Simulation summary

Compound, Space group, Case, experiment, Functional, Remark, top zone-centre optical mode [cm^-1]
zinc-blende AlP, No. 216, -, zone-centre TO phonon = 54.5 meV (zincblende), GFN1-xTB (tight binding), without LO-TO splitting, 369
hcp Cu, -, +2% biaxial strain in the (11-20) plane, -, MEAM (force field), without LO-TO splitting, 196
Al₃As₂Sb, No. 44, +1% uniaxial strain along [010], -, DFT-PBEsol, without LO-TO splitting, 348
Au₂Ag₃Pd₃, No. 99, -, -, PET-MAD-S 1.6 (machine-learned potential), without LO-TO splitting, 183
SbGaN₂, No. 160, -, -, DFT-PBE, without LO-TO splitting, 633
B2 AlRu, -, -, -, DFT-PBE, without LO-TO splitting, 309
AuBiS₂, No. 156, -, -, PET-OMAD-S (machine-learned potential), without LO-TO splitting, 271
PbSnSeTe, No. 160, at 1 GPa, -, PET-OMAD-S (machine-learned potential), without LO-TO splitting, 125
Pt2CuAl6, I4/mmm, -, -, EAM (force field), without LO-TO splitting, 291
ReO3-type WO₃, -, +0.75% biaxial strain in the (001) plane, -, DFT-PBEsol, without LO-TO splitting, 571
cubic BaTiO₃, No. 221, "+1% uniaxial strain along [110], other dimensions held", "unstrained BaTiO3 (P4mm): highest zone-centre phonon = 515 cm⁻¹ (single crystal, Raman)", PET-MAD-S 1.6 (machine-learned potential), without LO-TO splitting, 456
PtS₂, -, "2D sheet, +1.2% biaxial strain in its plane", -, GFN1-xTB (tight binding), without LO-TO splitting, 320
C15 TiCo₂, -, -, -, DFT-r2SCAN, without LO-TO splitting, 383
TiSiO₄, No. 216, -, -, DFT-PBE, without LO-TO splitting, 1054
GeZr₂O₆, No. 164, -, -, MACE-MPA-0 (machine-learned potential), without LO-TO splitting, 583
PtLiSi, No. 216, +3% biaxial strain in the (001) plane, -, DFT-PBEsol, without LO-TO splitting, 453